Calculations on a sheet of LaOI [P4/nmm] (1 layer) with HSE06 yield an EA of 2.42 eV.

With PBEsol, we obtain for the (010) surface of Cd₄PbS₅ [C2/m] (film thickness 5.8 Å) an EA of 4.67 eV.

Calculations on the (001) surface of karrooite (magnesium dititanate) [Cmcm] (film thickness 15.0 Å) with PBEsol+U yield an EA of 3.06 eV.

As measured, Al2O3 (phase not stated) has an electron affinity of 1.92 eV. Calculations on the (100) surface of theta-Al2O3 [C2/m] (5.8 Å film) with r2SCAN yield an EA of 2.45 eV.

Calculations on an ultrathin sheet of BiSb₃SeTe₅ [Cm] (1L nanosheet) with PBE+D3 yield an EA of 4.29 eV.

Calculations on the (111) surface of Mg₃P₂ (magnesium phosphide) [Pn3̄m] (film thickness 13.8 Å) with PBEsol yield an EA of 3.15 eV.

With r2SCAN, we obtain for the (100) surface of CoCuSr₄N₄ [C2/m] (film thickness 6.2 Å) an EA of 1.71 eV.

Calculations on the (110) surface of chalcopyrite copper aluminum ditelluride (film thickness 10.8 Å) with HSE06 yield an EA of 3.98 eV.

Calculations on the (010) surface of Au₂O₃ (gold(III) oxide) [Fdd2] (film thickness 9.6 Å) with PBE yield an EA of 6.13 eV.

Calculations on the (112̄0) surface of ZnSiN₂ (zinc silicon nitride) [R3m] (film thickness 9.3 Å) with PBE yield an EA of 4.26 eV.

With HSE06@PBE, we obtain for the (110) surface of C (carbon) [Fd3̄m] (20.1 Å layer with hydrogen surface passivation) an EA of 0.83 eV.

Calculations on an ultrathin sheet of ZnCd₃Cl₈ [C2/m] (2 layers thick) with PBE+D3(BJ) yield an EA of 4.11 eV.

Calculations on the (110) surface of AlScN₂ [P4/mmm] (film thickness 6.4 Å) with LDA yield an EA of 2.63 eV.

With r2SCAN, we obtain for the (112̄0) surface of Al₃NPAs [P3m1] (film thickness 3.7 Å) an EA of 3.67 eV.

Calculations on an ultrathin sheet of W₂Se₃S with PBEsol (remark: doubtful) yield an EA of 3.43 eV.

Calculations on the (112̄0) surface of AlInPSb [R3m] (film thickness 6.5 Å) with r2SCAN yield an EA of 4.64 eV.

With HSE06, we obtain for the (001) surface of NaAsF₆ (sodium hexafluoroarsenate) [Fm3̄m] (film thickness 8.1 Å) an EA of 3.99 eV.

Calculations on an ultrathin sheet of SnSb₂Te₄ [R3̄m] (1L nanosheet) with LDA yield an EA of 4.44 eV.

With r2SCAN, we obtain for a (110)-oriented film of CsCl (cesium chloride) (thickness ≈ 8 Å) an EA of 0.45 eV.

With PBE, we obtain for the (110) surface of LuNaSSe [I41md] (11.9 Å film) an EA of 2.77 eV.

When Sb2Se3 (Pnma) is measured, the electron affinity is 4.15 eV. With r²SCAN+D4, we obtain for a sheet of Sb2Se3 [Pnma] (1 layer) an EA of 4.29 eV.

Calculations on the (001) surface of ZrS₂ (zirconium disulfide) [P2₁/c] (film thickness 9.3 Å) with PBE yield an EA of 4.36 eV.

Experimentally, RbCl (Fm-3m) has an electron affinity of 0.5 eV (film, photoelectric yield with synchrotron radiation). Calculations on the (001) surface of rock-salt rubidium chloride (film thickness 13.4 Å) with LDA yield an EA of 1.71 eV.

Calculations on the (112̄0) surface of AlLiPI [R3m] (film thickness 6.3 Å) with r²SCAN+D3(BJ) (remark: doubtful: the cells may differ in a second way, such as a distortion that only some of them made, so their differences needn't come from the stated change) yield an EA of 3.31 eV.

As measured, GaP (F-43m) has an electron affinity of 4 eV (300 K). With revPBE, we obtain for the (101̄0) surface of wurtzite gallium phosphide (film thickness 6.7 Å) an EA of 3.70 eV.

Calculations on the (10-11) surface of SnSb2S2Te2 [R-3m] (10.6 Å film) with r2SCAN yield an EA of 4.38 eV.

With PBE, we obtain for the (001) surface of CaSeO₄ (calcium selenate) [I4₁/a] (film thickness 11.6 Å) an EA of 4.74 eV.

With PBEsol, we obtain for an ultrathin sheet of MoWO₆ [Pm] (1L nanosheet) (remark: doubtful) an EA of 7.03 eV.

With PBEsol, we obtain for a (001)-oriented film of LiBr (lithium bromide) (about 14 Å thick, with sodium in place of the outermost lithium) an EA of 1.43 eV.

With HSE06@PBE, we obtain for the (010) surface of AlGa₂PAs₂ [Cm] (film thickness 4.0 Å) an EA of 3.40 eV.

With PBE, we obtain for an ultrathin sheet of Ti₃SSe₅ an EA of 5.63 eV.

With PBE, we obtain for the (110) surface of CsCl-type cesium bromide [Pm3̄m] (film thickness 6.0 Å) an EA of 1.28 eV.